Calculated properties

Q: What does PET-OMat-S (machine-learned potential) give for Fe2 Mg1 Sc3 (space group P4/mmm, tetragonal)?
A: The average volume per atom is 18.1 Å3/atom.

Task: estimate the SCAN+rVV10 result for I1 K1 O6 Pt1 (space group P312, trigonal) (+0.75% biaxial strain parallel to (112̄0)).
Answer: average volume per atom 15.4 Å3/atom

As measured, unstrained Al5C3N (P63mc) has a volume of 11.22 Å³/atom (diffraction).
Task: estimate the DFT-r2SCAN result for Al5C3N (space group P63mc) (+3% biaxial strain in the (10-10) plane).
Answer: average volume per atom 11.8 Å3/atom

Q: What does DFT-r2SCAN give for Hf3 Pd2 Ta1 (space group P4mm, tetragonal)?
A: The average volume per atom is 18.8 Å3/atom.

Task: estimate the HSEsol+SOC result for Ni3 Zr5 (space group P4/mmm, tetragonal).
Answer: average volume per atom 17.5 Å3/atom

In experiments on unstrained PdO (P42/mmc), the volume is 12.23 Å³/atom (diffraction).
Task: estimate the MACE-MPA-0 (machine-learned potential) result for palladinite (palladium(II) oxide) (under uniaxial strain of +2% in the [001] direction).
Answer: average volume per atom 12.9 Å3/atom

Task: estimate the MS-PBEl result for Ga1 Ge1 Sr1 Zn2 (space group I4mm, tetragonal).
Answer: average volume per atom 20.4 Å3/atom

Task: estimate the DFT-r2SCAN result for Al2 Ta3 (space group P4/mbm, tetragonal).
Answer: average volume per atom 16.8 Å3/atom

Q: What does DFT-PBEsol give for Ca1 H8 Sr3 (space group I4/mmm, tetragonal)?
A: The average volume per atom is 15.3 Å3/atom.

Q: What does DFT-HSE06 give for Ag3 O4 Sb1 (space group P4̄3n, cubic) (under uniaxial strain of +1% in the [110] direction)?
A: The average volume per atom is 15.9 Å3/atom.

Q: What does r2SCAN+SOC give for Ag2 Ga2 Mg1 Sr1 (space group P3̄m1, trigonal)?
A: The average volume per atom is 21.9 Å3/atom.

Task: estimate the DFT-HSE06 result for Ge3 Pt1 Sr1 (space group I4mm, tetragonal).
Answer: average volume per atom 20.5 Å3/atom

In experiments on ScSb (Fm-3m), the volume is 25.14 Å³/atom (diffraction).
Task: estimate the DFT-PBEsol result for rock-salt ScSb (space group Fm-3m).
Answer: average volume per atom 24.5 Å3/atom

Q: What does MS0 give for PbSiN2 (space group I-42d)?
A: The average volume per atom is 13.5 Å3/atom.

Task: estimate the rVV10 result for W2TiMoTe8 (space group P3m1).
Answer: average volume per atom 27.0 Å3/atom

Q: What does HSE06+D3(BJ) give for Pt1 S3 Sn1 Te1 (space group P3m1, trigonal)?
A: The average volume per atom is 21.2 Å3/atom.

Task: estimate the DFT (LDA) result for Ge12 Si3 Sn1 (space group P3m1, trigonal) (-3% biaxial strain parallel to (0001)).
Answer: average volume per atom 21.4 Å3/atom

In experiments on unstrained TaPd2 (Immm), the volume is 15.36 Å³/atom (diffraction).
Q: What does r2SCAN-L give for TaPd2 (space group Cmcm) (+0.8% biaxial strain in the (001) plane)?
A: The average volume per atom is 16.2 Å3/atom.

Task: estimate the MS-PBEl result for Ca1 Cu1 La2 (space group R3̄m, rhombohedral).
Answer: average volume per atom 34.9 Å3/atom

Q: What does PET-OMat-S (machine-learned potential) give for SnSi4C (space group Imm2) (at 12 GPa)?
A: The average volume per atom is 16.9 Å3/atom.

Task: estimate the DFT-r2SCAN result for Cu3 Ga1 O6 Y2 (space group C2/m, monoclinic).
Answer: average volume per atom 13.8 Å3/atom

Q: What does SG4 give for Nb6 V1 Zn1 (space group I4/mmm, tetragonal)?
A: The average volume per atom is 16.6 Å3/atom.

Task: estimate the SCAN+rVV10 result for Ba2 Pd1 Rh1 (space group R3m, rhombohedral) (under uniaxial strain of +2.25% in the [11̄00] direction).
Answer: average volume per atom 37.0 Å3/atom

Q: What does GAM give for antiperovskite Sr₃NSb (-3% biaxial strain parallel to (001))?
A: The average volume per atom is 28.2 Å3/atom.